DFT results

Cs3SiH3I2 (space group P3m1); r2SCAN; formation energy from the elements: -0.89 eV/atom
(111)-oriented MnSO4 surface (space group Cmcm, No. 63); r2SCAN+U; surface energy γ: 0.53 J m⁻²
Fe5Pd (space group F-43m, No. 216); r2SCAN; calculated density: 8.30 g/cm3; formation energy ΔEcp relative to the most competing phases: 168 meV/atom; cohesion energy: 4.45 eV/atom; DOS at the Fermi level: 0.79 per eV per atom
YFeGeH (space group P4/nmm, No. 129); PBEsol; cell volume per atom: 13.7 A^3/atom
RbFeMoO5 (space group P2_1, No. 4); r2SCAN; compression modulus: 14 GPa
CuFe2O4 (space group Imma, No. 74); r2SCAN+U; compression modulus: 177 GPa
W2Fe8Si5 (space group P4_2/mnm, No. 136); r2SCAN; formation energy from the elements: -0.12 eV/atom
TiPt3Sb5 (space group C2/m); r2SCAN+rVV10; computed energy gap: 0.00 eV
Cr6PdGa4 (space group P4/mmm, No. 123); r2SCAN; highest Γ-point phonon frequency without LO–TO splitting: 272 cm⁻¹
(105)-oriented VFe surface (space group I4/mcm, No. 140); PBEsol; surface energy γ: 2.68 J m⁻²
BaAg2MnO6 (space group P21); r2SCAN; formation energy from the elements: -1.35 eV/atom
ScInHfS5 (space group R-3m, No. 166); r2SCAN+rVV10; cell volume per atom: 23.0 A^3/atom
MnCr5N3 (space group Cm, No. 8); r2SCAN; formation energy from the elements: -0.44 eV/atom
NaMgSb (space group F-43m); r2SCAN; cell volume per atom: 27.8 A^3/atom [lab value: NaMgSb (P4/nmm): volume 27.57 Å³/atom (diffraction)]
CuO (space group Pbam, No. 55); r2SCAN+U; site magnetic moment (max.): 0.64 Bohr magnetons; μ0M: 0.00 T; energy by which FM order is favored over the best competing order: -51 meV per magnetic atom [lab value: CuO (C2/c): ordered moment 0.65 μB (for Cu)]
Rb2TiNbSe4 (space group P3m1), double counting: fixed, bands: r2scan, kelvin: 600; r2SCAN+DMFT at 600 K with a fixed double counting, paramagnetic; paramagnetic DMFT band gap: 0.0 eV; largest persistent on-site moment along one axis in the paramagnetic DMFT solution: 0.54 Bohr magnetons; maximum instantaneous local moment along a single axis (DMFT): 1.68 Bohr magnetons
V2MoS6 (space group P63/mmc); r2SCAN+rVV10 (remark: the magnetic order is undecided); site magnetic moment (max.): 0.90 Bohr magnetons; energy by which FM order is favored over the best competing order: -1 meV per magnetic atom
L12 CrPt3; r2SCAN; cell volume per atom: 14.8 A^3/atom [lab value: volume 14.52 Å³/atom (diffraction)]
LaV3O6 (space group P2_1/c, No. 14); r2SCAN+U; formation energy from the elements: -2.86 eV/atom
In5AlO4 (space group R-3m, No. 166); r2SCAN; cell volume per atom: 16.4 A^3/atom
Sn2GeAs4 (space group Pc, No. 7); r2SCAN+rVV10; calculated density: 5.56 g/cm3; formation energy ΔEcp relative to the most competing phases: 49 meV/atom; cohesion energy: 3.35 eV/atom
Ti3Ru2Os2Sb2 (space group R-3m, No. 166); r2SCAN; shear modulus G: 31 GPa; modulus of elasticity: 78 GPa
Sn3Se7 (space group P1, No. 1); r2SCAN+rVV10; formation energy from the elements: -0.39 eV/atom
CrRhPt2 (space group P4/mmm, No. 123); r2SCAN; computed energy gap: 0.00 eV